DFT results

| compound | space group | system | method | remark | result | experiment |
|---|---|---|---|---|---|---|
| InGa<sub>2</sub>Te<sub>3</sub>(20-1) surface | No. 12 | - | band alignment in G0W0 (on r2SCAN's bands) | - | ionisation potential of the most stable crystal face from one-shot GW 5.74 eV; G0W0 electron affinity 3.93 eV | - |
| Ba<sub>8</sub>Ti<sub>3</sub>Nb<sub>4</sub>O<sub>24</sub>(0001) surface | No. 164 | - | G₀W₀@r2SCAN, with the vacuum from r2SCAN | the crystal distorts in a learned potential | ionisation potential of the most stable crystal face from one-shot GW 5.60 eV; depth of the G0W0 conduction band minimum below the vacuum level at the most stable surface 1.93 eV | - |
| T2-MgAl<sub>2</sub>C<sub>2</sub>(0001) surface | - | - | band alignment in G0W0 (on r2SCAN's bands) | - | ionisation potential of the most stable crystal face from one-shot GW 4.61 eV; depth of the G0W0 conduction band minimum below the vacuum level at the most stable surface 1.82 eV | - |
| plumbous chloride (PbCl<sub>2</sub>) | No. 225 | (111)-oriented surface | band alignment in G0W0 (on r2SCAN's bands) | about 0.5 eV less on a face of like energy | ionisation potential of the most stable crystal face from one-shot GW 8.77 eV; G0W0 electron affinity 3.54 eV | - |
| Ca2SiO4 | Imma | (001) surface | band alignment in G0W0 (on r2SCAN's bands) | about 0.6 eV less on a face of like energy | ionisation potential of the most stable crystal face from one-shot GW 7.91 eV; depth of the G0W0 conduction band minimum below the vacuum level at the most stable surface 0.85 eV | - |
| InAl<sub>2</sub>N<sub>3</sub>(101) surface | No. 8 | - | band alignment in G0W0 (on r2SCAN's bands) | from the mean of two faces 1.4 eV apart | ionisation potential of the most stable crystal face from one-shot GW 6.50 eV; G0W0 electron affinity 3.23 eV | - |
| dialuminum tritelluride (Al<sub>2</sub>Te<sub>3</sub>) | No. 9 | (010)-oriented surface | band alignment in G0W0 (on r2SCAN's bands) | - | ionisation potential of the most stable crystal face from one-shot GW 6.10 eV; depth of the G0W0 conduction band minimum below the vacuum level at the most stable surface 3.47 eV | - |
| Tb(SeO<sub>3</sub>)Cl(010) surface | No. 62 | - | band alignment in G0W0 (on r2SCAN's bands) | 4f levels left out | ionisation potential of the most stable crystal face from one-shot GW 9.22 eV; depth of the G0W0 conduction band minimum below the vacuum level at the most stable surface 1.90 eV | - |
| Li<sub>4</sub>Hf<sub>3</sub>S<sub>8</sub>(0001) surface | No. 166 | - | band alignment in G0W0 (on r2SCAN's bands) | - | ionisation potential of the most stable crystal face from one-shot GW 5.16 eV; G0W0 electron affinity 3.22 eV | - |
| muriate of potash (KCl) | - | (100)-oriented surface | band alignment in G0W0 (on r2SCAN's bands) | - | ionisation potential of the most stable crystal face from one-shot GW 8.85 eV; G0W0 electron affinity 0.25 eV | KCl (Fm-3m): ionisation energy = 8.6 eV (slow-electron absorption), electron affinity = 0.6 eV (published photoelectric threshold minus luminescence-excitation gap) |
| Y<sub>3</sub>ScO<sub>6</sub>(21-34) surface | No. 148 | - | band alignment in G0W0 (on r2SCAN's bands) | - | ionisation potential of the most stable crystal face from one-shot GW 6.87 eV; depth of the G0W0 conduction band minimum below the vacuum level at the most stable surface 0.02 eV | - |
| CsK<sub>2</sub>Sc(PO<sub>4</sub>)<sub>2</sub>(0001) surface | No. 164 | - | band alignment in G0W0 (on r2SCAN's bands) | - | ionisation potential of the most stable crystal face from one-shot GW 7.25 eV; depth of the G0W0 conduction band minimum below the vacuum level at the most stable surface -0.66 eV | - |